Calculated properties

Calculations on BaHBrCl (Pm) (biaxial ε∥ = -1%, (001) plane) with DFT (PBEsol) yield a static dielectric constant ε0 of 8.6.
Calculations on Cs4Pt2S2TeSe (Cm) (pressure: 2 GPa) with PET-OMAD-S (machine-learned potential) yield a volume of 29.2 A^3/atom.
Calculations on Ca3GeO5 (P-43m) with r2SCAN+rVV10 yield a heat of formation of -2.84 eV per atom.
With DFT (PBEsol), we obtain for GaAlPBi (Pmm2) a K0 of 58 GPa.
Calculations on HfZr2Co3Zn3In3 (Imm2) (+1.5% equibiaxial strain in (001), other strain components zero) with PET-MAD-S 1.6 (machine-learned potential) yield an E(ε) − E(0) of 5.959 meV atom⁻¹ and an average in-plane stress (tensile positive) of 3.817 GPa.
Calculations on MgMn2O8 (P-3m1) with r2SCAN+D3(BJ) yield a lowest ω_opt(Γ) (< 0 if imaginary) of -46.38 cm^-1.
Calculations on Ga7P3As2Sb2 (R3m) (shear strain of +2.4% between the [11-20] and [0001] directions) with r2SCAN meta-GGA (remark: without LO-TO splitting) yield a maximum zone-center phonon frequency (no LO-TO splitting) of 365 cm^-1.
Calculations on magnesium telluride (P-3m1) with DFT-LDA yield a volume of 31.1 A^3/atom. Measurements on MgTe (P63mc) find a volume of 33.00 Å³/atom (diffraction).
Calculations on LiHg2AlSe4 (I-4) (+2% biaxial strain in the (110) plane) with r2SCAN meta-GGA yield an E(ε) − E(0) of 5.141 meV atom⁻¹ and an average in-plane stress (tensile positive) of 1.562 GPa.
With AM05, we obtain for CrIr3 (Pm-3m) a near-Fermi-level density of states (DOS, window half-width ≈ 0.2 eV) of 0.710 states/eV per atom, a mean Fermi speed of 5.792 10⁵ m/s, a spin polarization near the Fermi level of 38.89 % and a highest spin moment of any atom of 1.524 Bohr magnetons.
With DD-PBE0, we obtain for H4SnP2F2 (C2/m) (biaxial ε∥ = -3%, (001) plane) a calculated Eg (direct) of 3.280 eV.
Calculations on MgCaO2 (R-3m) (biaxial ε∥ = -1.6%, (0001) plane) with r2SCAN meta-GGA yield a strain along the (0001) plane normal of 0.747 %.
With PBEsol+DMFT, we obtain for HfTiMo2 (Fm-3m) a maximum dynamically screened moment of a d shell in the paramagnetic state of 0.234 Bohr magnetons, a largest instantaneous d-shell moment m_inst of 1.796 Bohr magnetons and a m*/m_band of 1.156.
With MACE-MPA-0 (machine-learned potential), we obtain for Zn2In3 (P-3m1) (remark: doubtful: it relaxed to a cell whose proportions differ from the given one's by over 8%) a heat of formation of 0.08 eV per atom.
With r2SCAN meta-GGA, we obtain for Al3NP2 (P3m1) an effective mass of electrons of 0.21 m_e.
With HSE06 hybrid DFT, we obtain for TaRhCo (P63/mmc) a heat of formation of -0.27 eV per atom.
With DD-RSH-CAM, we obtain for Al4CO4 (Cmc21) a calculated Eg of 6.70 eV.
Calculations on CaMg2NP (P4/mmm) with rVV10 (remark: doubtful: the gap is so narrow that the bands may be crossed or inverted) yield a calculated Eg (direct) of 0.075 eV.
With r2SCAN meta-GGA, we obtain for CsRbK2Au2Sb2 (Pm) (-0.5% biaxial strain in the (001) plane) a static dielectric constant ε0 of 11.9.
With rSCAN, we obtain for Ga2Al3P3Bi2 (Imm2) (remark: doubtful: it includes the strain energy of another functional's geometry) a heat of formation of -0.30 eV per atom.
With HSE12+SOC, we obtain for Na3TeF (Pm-3m) (-1.6% biaxial strain in the (001) plane) a lowest ω_opt(Γ) (< 0 if imaginary) of 111.2 cm^-1.
Calculations on IrC2 (Immm) with DFT-LDA yield a near-Fermi-level density of states (DOS, window half-width ≈ 0.4 eV) of 0.344 states/eV per atom.
With DFT (PBEsol), we obtain for BaSeO3 (P21/m) a calculated Eg of 3.71 eV.
With HSE06 hybrid DFT, we obtain for Al4NP3 (Amm2) a calculated Eg (direct) of 0.354 eV.